Simulation summary

compound & space group & functional & result & expt. \\
\hline
triclinic Li$_{2}$Ca$_{2}$(CO$_{3}$)$_{3}$ & P1 & DFT-r2SCAN & highest zone-centre vibrational wavenumber excluding the longitudinal-optical (LO) shift 1483 cm-1; wavenumber of the most intense infrared absorption band 1400 cm-1; relative contribution of the strongest band to the total infrared intensity 25 %; band strength A of the most intense infrared absorption 2758 km/mol per formula unit; volume-normalized sum of all IR mode intensities 61.75 km/mol per Å³ & - \\
tetragonal LiCa$_{2}$BC$_{2}$ & P4$_{2}$/mnm & DFT-r2SCAN & highest zone-centre vibrational wavenumber excluding the longitudinal-optical (LO) shift 1286 cm-1; wavenumber of the most intense infrared absorption band 1286 cm-1; relative contribution of the strongest band to the total infrared intensity 50 %; band strength A of the most intense infrared absorption 4109 km/mol per formula unit; volume-normalized sum of all IR mode intensities 89.32 km/mol per Å³ & - \\
orthorhombic palladium bromide & Pnnm & r2SCAN+rVV10 & highest zone-centre vibrational wavenumber excluding the longitudinal-optical (LO) shift 241 cm-1; wavenumber of the most intense Raman band 172 cm-1; Raman efficiency of the most intense line above 50 cm⁻¹ 102652 10⁻⁹ per cm and steradian; total Raman scattering efficiency above 50 cm⁻¹ (excluding LO modes) 124570 10⁻⁹ per cm and steradian; integrated intensity of the dominant Raman line normalised to the sum over all lines above 50 cm⁻¹ (LO lines excluded) 82 % & - \\
Rb2NaSbF6 & Fm-3m & DFT-r2SCAN & highest zone-centre vibrational wavenumber excluding the longitudinal-optical (LO) shift 473 cm-1 & - \\
cubic Gd$_{2}$FeH$_{6}$ & Fm-3m & DFT-r2SCAN & highest zone-centre vibrational wavenumber excluding the longitudinal-optical (LO) shift 1421 cm-1; frequency of the lowest-lying optical mode 135 cm-1; frequency ω for in-phase motion of hydrogen and its periodic copies 1023 cm-1 & - \\
cubic K$_{2}$IrH$_{6}$ & Fm-3m & DFT-r2SCAN & highest zone-centre vibrational wavenumber excluding the longitudinal-optical (LO) shift 2064 cm-1; frequency of the lowest-lying optical mode -530 cm-1 & - \\
tetragonal LiMg$_{2}$ & I4/mmm & DFT-r2SCAN & highest zone-centre vibrational wavenumber excluding the longitudinal-optical (LO) shift 334 cm-1; frequency of the lowest-lying optical mode 207 cm-1; r.m.s. frequency √⟨ω²⟩ of the vibrational modes 224 cm-1 & - \\
RaNiO3 & P63/mmc & r2SCAN+U & highest zone-centre vibrational wavenumber excluding the longitudinal-optical (LO) shift 635 cm-1; Raman efficiency of the most intense line above 50 cm⁻¹ 1656.0 10⁻⁹ per cm and steradian; total Raman scattering efficiency above 50 cm⁻¹ (excluding LO modes) 3377.9 10⁻⁹ per cm and steradian; integrated intensity of the dominant Raman line normalised to the sum over all lines above 50 cm⁻¹ (LO lines excluded) 49 % & - \\
CaHg2Cl6 & C2/m & r2SCAN+rVV10 & highest zone-centre vibrational wavenumber excluding the longitudinal-optical (LO) shift 331 cm-1; position of the strongest Raman peak between 120 and 400 cm⁻¹ 273 cm-1; dS/dΩ of the strongest Raman line within 120–400 cm⁻¹ 577.6 10⁻⁹ per cm and steradian; Raman efficiency summed over all non-longitudinal modes between 120 and 400 cm⁻¹ 620.9 10⁻⁹ per cm and steradian; integrated intensity of the strongest Raman peak between 120 and 400 cm⁻¹ relative to the total above 50 cm⁻¹ (LO modes excluded) 51 % & - \\
tetragonal BaZn$_{2}$Sn$_{2}$ & P4/nmm & DFT-r2SCAN & highest zone-centre vibrational wavenumber excluding the longitudinal-optical (LO) shift 182 cm-1; frequency of the lowest-lying optical mode 13 cm-1; frequency ω for in-phase motion of barium and its periodic copies 80 cm-1 & - \\
scheelite-type strontium molybdate & I4$_{1}$/a & DFT-r2SCAN & highest zone-centre vibrational wavenumber excluding the longitudinal-optical (LO) shift 902 cm-1; position of the strongest Raman peak between 120 and 400 cm⁻¹ 326 cm-1; dS/dΩ of the strongest Raman line within 120–400 cm⁻¹ 148.5 10⁻⁹ per cm and steradian; Raman efficiency summed over all non-longitudinal modes between 120 and 400 cm⁻¹ 379.4 10⁻⁹ per cm and steradian; integrated intensity of the strongest Raman peak between 120 and 400 cm⁻¹ relative to the total above 50 cm⁻¹ (LO modes excluded) 17 % & highest zone-centre phonon = 888 cm⁻¹ (spontaneous Raman) \\
orthorhombic platinum(II) bromide & Pnnm & r2SCAN+rVV10 & highest zone-centre vibrational wavenumber excluding the longitudinal-optical (LO) shift 240 cm-1; wavenumber of the most intense Raman band 216 cm-1; Raman efficiency of the most intense line above 50 cm⁻¹ 4014.6 10⁻⁹ per cm and steradian; total Raman scattering efficiency above 50 cm⁻¹ (excluding LO modes) 7998.4 10⁻⁹ per cm and steradian; integrated intensity of the dominant Raman line normalised to the sum over all lines above 50 cm⁻¹ (LO lines excluded) 50 % & - \\
scheelite-type zirconium germanate & - & DFT-r2SCAN & highest zone-centre vibrational wavenumber excluding the longitudinal-optical (LO) shift 794 cm-1; position of the strongest Raman peak between 120 and 400 cm⁻¹ 373 cm-1; dS/dΩ of the strongest Raman line within 120–400 cm⁻¹ 129.2 10⁻⁹ per cm and steradian; Raman efficiency summed over all non-longitudinal modes between 120 and 400 cm⁻¹ 223.4 10⁻⁹ per cm and steradian; integrated intensity of the strongest Raman peak between 120 and 400 cm⁻¹ relative to the whole spectrum 26 % & highest zone-centre phonon = 802 cm⁻¹ (powder, Raman spectroscopy) \\
rhombohedral Y$_{2}$Cu$_{6}$Zn$_{11}$ & R-3m & DFT-r2SCAN & highest zone-centre vibrational wavenumber excluding the longitudinal-optical (LO) shift 274 cm-1; frequency of the lowest-lying optical mode 70 cm-1; frequency ω for in-phase motion of yttrium and its periodic copies 135 cm-1 & - \\
tetragonal RbPb$_{2}$Cl$_{5}$ & I4/mcm & r2SCAN+rVV10 & highest zone-centre vibrational wavenumber excluding the longitudinal-optical (LO) shift 220 cm-1; position of the strongest Raman peak between 120 and 400 cm⁻¹ 207 cm-1; dS/dΩ of the strongest Raman line within 120–400 cm⁻¹ 366.8 10⁻⁹ per cm and steradian; Raman efficiency summed over all non-longitudinal modes between 120 and 400 cm⁻¹ 534.9 10⁻⁹ per cm and steradian; integrated intensity of the strongest Raman peak between 120 and 400 cm⁻¹ relative to the whole spectrum 41 % & - \\
tetragonal LiSrH$_{2}$I & I4mm & DFT-r2SCAN & highest zone-centre vibrational wavenumber excluding the longitudinal-optical (LO) shift 990 cm-1; wavenumber of the most intense infrared absorption band 587 cm-1; relative contribution of the strongest band to the total infrared intensity 45 %; band strength A of the most intense infrared absorption 2784 km/mol per formula unit; volume-normalized sum of all IR mode intensities 56.35 km/mol per Å³ & - \\